First-principles data

| formula | symmetry | case | theory | remark | result | experiment |
|---|---|---|---|---|---|---|
| trigonal scandium indium aluminum nitride ScInAlN₃ | P3m1, no. 156 | at 8 GPa | DFT (PBEsol) | - | cell volume per atom 10.3 Å^3/atom | - |
| CaWF6 | P312 | on the lattice of SrWF6 | HSE06 hybrid DFT | - | theoretical VBM–CBM gap 0.00 eV | - |
| tetragonal Hf-Rh-Pt compound HfRh₂Pt | P4/mmm, no. 123 | on the lattice of HfRh2Ni | DFT (PBEsol) | - | lowest zone-center optical phonon frequency (negative if imaginary) 146.5 cm^-1 | - |
| cubic Sc-Cu-Co-Ga compound ScCuCoGa | F-43m, no. 216 | - | WC | - | formation enthalpy -0.36 eV/atom | - |
| monoclinic Ga₂SeTe₂ | Cc, no. 9 | -1% biaxial strain in the (010) plane | r2SCAN meta-GGA | - | theoretical VBM–CBM gap 1.47 eV | unstrained Ga2SeTe2 (defect zincblende, vacancies without long-range order, F-43m): band gap = 1.27 eV (optical transmission and reflectance) |
| tetragonal ordered Ge₀.₃₇₅Si₀.₆₂₅ | P-4m2, no. 115 | +2.4% biaxial strain in the (110) plane | rev-vdW-DF2 | - | cell volume per atom 22.1 Å^3/atom | - |
| MnPt5 | Cmmm | - | DFT (PBEsol) | without LO-TO splitting | highest optical phonon frequency at Γ 219 cm^-1 | - |
| trigonal calcium magnesium selenide Ca₂MgSe₃ | P-3m1, no. 164 | - | DFT (PBEsol) | - | cell volume per atom 23.6 Å^3/atom | - |